{"compound": "W9Ga2Si16", "space_group": "P1", "system": "middle pair", "method": "DFT (LDA)", "remark": "doubtful: it includes the strain energy of another functional's geometry", "energy of the pair relative to the two isolated defects [eV]": 0.159}
{"compound": "TiSiC2", "space_group": "P3m1", "system": "neutral Ti-on-Si antisite (TiSi) (site 4 of 4), 48-atom cell, chemical potentials of the pure elements", "method": "DFT-PBE", "remark": "doubtful: it includes the strain energy of another functional's geometry", "formation enthalpy [eV]": 0.04}
{"compound": "L11 NiCu", "space_group": "R-3m", "system": "(11-20) surface, 4.9 Å film", "method": "DFT (LDA)", "work function Φ [eV]": 4.88}
{"compound": "Ga2AlN2P", "space_group": "P3m1", "system": "O substituting for N (site 4 of 4), 1 in 12", "method": "DFT-PBE", "energy of substitution [eV]": -1.10}
{"compound": "WRuN", "space_group": "P4/nmm", "system": "(100) surface, 7.1 Å film", "method": "DFT-PBE", "surface energy per unit area [J m-2]": 2.60}
{"compound": "Sb2Te3", "space_group": "Pnma", "system": "two-dimensional structure, 2-layer", "method": "PBE+D3(BJ)", "conduction band minimum below the vacuum level [eV]": 4.07}
{"compound": "MgZnO2", "space_group": "P4/mmm", "method": "hybrid DFT (HSE06)", "remark": "doubtful: it includes the strain energy of another functional's geometry", "formation energy referenced to the Fm-3m phases of ZnO and MgO [meV per atom]": -4.284}
{"compound": "Fe6AlAsN2", "space_group": "I-42m", "system": "(100)-oriented surface, film 7.8 angstroms in thickness", "method": "DFT-PBE", "magnetization M [Bohr magnetons per atom]": 0.91}
{"compound": "Si3C", "space_group": "P3m1", "system": "(11-20)-oriented surface, film 6.8 angstroms in thickness", "method": "PBE+D3(BJ)", "conduction band minimum below the vacuum level [eV]": 4.65}
{"compound": "defect chalcopyrite CdGa2Te4", "method": "RPBE", "calculated largest eigenvalue gap in the neighborhood of the Fermi level [eV]": 1.288, "calculated energy of the lowest unoccupied state relative to the highest occupied state [eV]": 1.288}
{"compound": "Sn5Ge3", "space_group": "P-43m", "system": "P substituting for Ge (PGe), 1/12 substitution", "method": "DFT (r2SCAN)", "a-axis lattice constant [Å]": 6.248, "doped-site bond distance d_avg, averaged over the 4 nearest neighbours [Å]": 2.659, "relative change in volume per atom [%]": 0.267}
{"compound": "zinc-blende AlP", "space_group": "F-43m", "system": "neutral Al vacancy, 54-atom cell", "experiment": "undoped AlP (F-43m): band gap 2.45 eV (300 K, indirect absorption edge)", "method": "hybrid DFT (HSE06)", "calculated largest eigenvalue gap in the neighborhood of the Fermi level [eV]": 0.838, "calculated energy of the lowest unoccupied state relative to the highest occupied state [eV]": 0.354, "net magnetic moment of the simulation cell (spin only) [μB]": 3, "max. atomic spin moment ms [μB]": 0.302}